First-principles data

| crystal | space group | theory | remark | E_form [eV atom⁻¹] | expt. |
|---|---|---|---|---|---|
| gold(I) cyanide | P6mm, no. 183 | PBEsol+D3(BJ) | doubtful: it relaxed to a cell whose proportions differ from the given one's by over 8% | 0.53 | - |
| Fe4P5O13 | P-1, no. 2 | GGA-PBEsol | not the ground state; doubtful: the cells may be in different spin or electronic states, so their differences needn't come from the stated change | -1.44 | - |
| Pb3Sn3S2Se4 | P-3m1 | r²SCAN | - | -0.54 | - |
| Pd3Pb | Pm-3m, no. 221 | PET-OMat-S (machine-learned potential) | - | -0.29 | formation enthalpy = -118 kJ/mol (give or take 0.032, by direct synthesis calorimetry) |
| C3H6WN2O6 | P21/m | r²SCAN | doubtful: it includes the strain energy of another functional's geometry | -0.60 | - |
| LuPO4 | P4/nbm | PBEsol+D3 | doubtful: it includes the strain energy of another functional's geometry | -3.08 | LuPO4 (I41/amd): formation enthalpy = -1956 kJ/mol (powder, 298.15 K, oxide-melt solution calorimetry) |
| MgHfZn | P4/nmm, no. 129 | r²SCAN | - | -0.12 | - |
| PtCo4 | I4/m, no. 87 | r²SCAN | doubtful: it includes the strain energy of another functional's geometry | -0.05 | - |
| CoPd2RuGe8 | C2, no. 5 | GGA-PBEsol | - | -0.26 | - |
| PtNb2Se6 | C2/m, no. 12 | LDA | doubtful: it includes the strain energy of another functional's geometry | -0.65 | - |
| U2CoPtGa | Pmc2_1, no. 26 | r²SCAN | doubtful: it includes the strain energy of another functional's geometry | -0.38 | - |
| Ta3B2 | P4/mbm | OFR2 | - | -0.70 | - |
| PbCdSe2 | I-42d | GGA-PBEsol | - | -0.39 | - |
| Hf4TiN4 | I4/m, no. 87 | BLYP | doubtful: it includes the strain energy of another functional's geometry | -1.67 | - |
| SrNi2Ga2 | P4/nmm, no. 129 | optB88-vdW | doubtful: it includes the strain energy of another functional's geometry | -0.45 | - |
| Cs4CrSe4 | I-42m, no. 121 | MACE-MPA-0+D3(BJ) (machine-learned potential) | - | -0.98 | - |